DFT results

[DFT-PBE] zinc-blende TaC: bulk elastic modulus = 225 GPa [observed: TaC (Fm-3m): bulk modulus 344 GPa (room-temperature experiment of Brown et al. 1966)]
[DFT-PBE] NaAuCl2 (space group P4/mmm): mass per unit volume = 5.398 g/cm³, mean nearest-neighbour distance = 2.772 Å, lattice constant a = 4.017 Å, cell length c = 5.545 Å, average Au-site bond length (6 nearest neighbors) = 2.818 Å